Simulation summary

ScVO4 (Cmcm, No. 63) | HSE06 hybrid DFT | net magnetic moment μ 0.00 μ_B/atom
TaWSe4 (P-3m1, No. 164) | r²SCAN+D4 | smallest principal plasma frequency 0.09 eV | plasma frequency maximized over polarization directions 3.65 eV | plasma frequency along the a axis 3.65 eV | ωp (E ∥ b) 3.65 eV | plasma frequency along the c axis 0.09 eV | RMS Fermi velocity vF,rms 5.02 10⁵ m/s
Ni2AlSi (P21), (100) surface, no spin | r2SCAN meta-GGA | vacuum work function 4.44 eV
YVO4 (I41/amd), neutral O vacancy | r²SCAN+U | ΔM_tot per vacancy 2 Bohr magnetons
geikielite (MgTiO3) (R-3, No. 148) | HSE06 hybrid DFT | E_f -3.10 eV per atom; vs measured: formation enthalpy = -1570 kJ/mol (298 K, Kubaschewski's thermochemical tables)
CsScReIr4Ge2 (P4/mmm) | r2SCAN meta-GGA | theoretical Eg 0.00 eV
Y2NF (0001) surface (R-3m, No. 166) | RPBE | DFT-RPBE adsorption energy E_ads of N -2.06 eV
Zr3O3N2 (P-1, No. 2), He_i | r2SCAN meta-GGA | binding energy of a single interstitial He atom -0.40 eV | ΔV_rel(He_i) 1.5 Å^3 | total magnetic moment of the cell with one extra He atom relative to the pristine cell 0.00 Bohr magnetons
Ti6AlSnO (Pmn2_1, No. 31) | r2SCAN meta-GGA | E_f -0.93 eV per atom
Cs2NiTe3 (P2_1/m, No. 11) | r²SCAN+rVV10 | theoretical Eg 0.55 eV
Nb4V6Pt5B18 (P-3m1, No. 164) | r2SCAN meta-GGA | net magnetic moment μ 0.00 μ_B/atom
Y2CuO4 (Cmce, No. 64) | r²SCAN+U+rVV10 | net magnetic moment μ 0.00 μ_B/atom
Ca3UO6 (P2_1/c, No. 14) | r2SCAN meta-GGA | K0 113 GPa
LaScN2 (R-3m, No. 166) | r2SCAN meta-GGA | K0 156 GPa
Gd7Cu16ZnO32 (P2, No. 3) | r2SCAN meta-GGA | E_f -1.73 eV per atom
Ta3N2 (P6_3/mmc, No. 194), without spin polarization | r2SCAN meta-GGA | E_f -0.98 eV per atom
CaScAlSiO6 (P2_1/c, No. 14) | r2SCAN meta-GGA | K0 117 GPa
CdBe31Te32 (P-43m, No. 215) | r2SCAN meta-GGA | net magnetic moment μ 0.00 μ_B/atom
W2NiPt3 (Pmmn) | r2SCAN meta-GGA | shear modulus μ 139 GPa | Young's modulus (Y) 362 GPa
PtAlF7 (P2_1/c, No. 14) | r²SCAN+rVV10 | E_f -2.50 eV per atom
NiPt2SnSb2 (P6_3/mmc, No. 194) | r2SCAN meta-GGA | D_calc 11.58 g/cc | energy relative to competing phases 23 meV/atom | cohesive energy Ec 4.51 eV per atom | density of states at the Fermi level 0.45 per eV per atom
Fe4B6O13 (I-42m, No. 121) | r²SCAN+U+rVV10 | volume per atom 9.2 A^3/atom
Sr12Ti10GeSiO36 (P2/m, No. 10) | r2SCAN meta-GGA | E_f -3.34 eV per atom
CsRh28Te4 (P4/mmm) | r²SCAN+rVV10 | volume per atom 17.9 A^3/atom
SrLaAlSiO6 (100) surface (F-43m, No. 216) | r2SCAN meta-GGA (remark: may be polar) | specific surface energy 1.72 J/m2
TaGaAs (20-3) surface (C2/m, No. 12) | r2SCAN meta-GGA | vacuum work function 4.64 eV
AgCd2AlS4 (P-6m2, No. 187) | r2SCAN meta-GGA | D_calc 4.53 g/cc | energy relative to competing phases 165 meV/atom | cohesive energy Ec 3.25 eV per atom | density of states at the Fermi level 0.01 per eV per atom
scheelite-type PbWO4 (I4_1/a, No. 88) | r2SCAN meta-GGA | net magnetic moment μ 0.00 μ_B/atom
K2PdSb2 (Cmcm, No. 63), H_i | the study of a defect (r²SCAN, against HSE06's band edges) | defect formation energy at mid-gap under the most favorable growth conditions 1.01 eV
HfNi3 (I4/mmm, No. 139) | r²SCAN with the RPA's correction | RPA-corrected average energy of a set of vacancies 1.77 eV
Zr6Ni7Sn6 (0001) surface (P3m1, No. 156), without spin polarization | r2SCAN meta-GGA | specific surface energy 1.74 J/m2
Ga2AlGe3As3O18 (P312, No. 149) | r²SCAN+rVV10 | CB to CB+1 separation ΔE at the CBM k-point 1.74 eV | closest approach in energy of the top valence band to the next lower band around the VBM 0.04 eV | hole effective mass in the lightest direction 0.81 m₀ | largest principal effective mass of holes 11.35 m₀ | energy separation between the VBM and the opposite-spin valence band edge 0.00 eV | energy separation to the next band at the valence band maximum 0.18 eV